DFT results

With r2SCAN+rVV10, we obtain for V₃F₁₄ (I4/m) a ΔHf of -2.94 eV per atom.

With r2SCAN+rVV10, we obtain for the (1 1 0) CdTe surface a surface energy of 0.37 J m⁻².

With HSEsol, we obtain for Cs₁₆Ag₇Bi₈RhBr₄₈ (I4/m) (remark: the magnetic order is undecided) a highest magnetic moment on any atom of 1.50 μ_B and a volume magnetization μ0M of 0.01 T.

Calculations on the (0 0 1) BaRuRhGe₂ surface (I4̄m2) (slab: large) with r²SCAN yield an E_ads(H) from r2SCAN of -0.03 eV, a ΔE_ads(CO) at the r²SCAN level of -1.01 eV and a r²SCAN adsorption energy difference ΔE_H − ΔE_CO of 0.99 eV.

With r2SCAN+rVV10, we obtain for InGaTeO6 (P-31c) (no spin) a V/N of 10.8 Å³/atom.

With r²SCAN, we obtain for La₆TeO₁₂ (R3̄) a calculated minimum vertical gap between the valence and conduction bands of 3.72 eV.

With r2SCAN+rVV10, we obtain for cinnabar (HgS) (P3121) a V/N of 23.8 Å³/atom. In the lab, HgS (P3121) shows a volume of 23.55 Å³/atom (diffraction).

With r2SCAN, against HSE06's band edges, we obtain for interstitial H (Hᵢ) in CaPo (P6₃/mmc) a donor energy level below the bottom of the conduction band of 1.33 eV, a depth of the deepest CTL from the closest band edge of 0.84 eV, an acceptor ionization energy of 0.84 eV and a formation energy of interstitial H⁺ with the Fermi level at the valence band maximum of 1.28 eV.

With HSE06, we obtain for SiC (Iba2) a ΔHf of -0.14 eV per atom. As measured, SiC (3C, F-43m) has a formation enthalpy of -62.7 kJ/mol (298 K).

Calculations on the (221) surface of SrZn12 (Fm-3c) with r²SCAN yield a work function φ of 3.91 eV.

With r²SCAN, we obtain for a neutral C monovacancy (VC) in HfNb₂C₂ (Immm) a change in net spin moment caused by a single vacancy of 0.00 μ_B.

With r²SCAN, we obtain for the (2 0 1) Mg₃Si₂ surface (P4/mbm) (remark: on (201), next to Mg and Si) a r2SCAN dissociative adsorption energy of H₂ (adjacent fragments) of -0.39 eV.

Calculations on Mg₂TaN₃ (Cmcm) with r²SCAN yield a ρ of 6.14 g/cc, an energy relative to competing phases of 23 meV atom⁻¹ and an E_coh of 5.59 eV per atom.

Calculations on YHf₄N₆ (Cmcm) with r²SCAN yield a ρ of 10.79 g/cc, an energy relative to competing phases of -57 meV atom⁻¹, an E_coh of 7.27 eV per atom and a N(EF) of 0.10 per eV per atom.

Calculations on the (1 1 1) Cs surface (Im3̄m) with r2SCAN+rVV10 yield a work function φ of 1.98 eV. In the lab, it shows a work function of 1.9 eV (bcc, single crystal, (111) face).

With r²SCAN, we obtain for Hf₂WO₆F₂ (Cmm2) a ρ of 7.86 g/cc, an energy relative to competing phases of 37 meV atom⁻¹ and an E_coh of 6.88 eV per atom.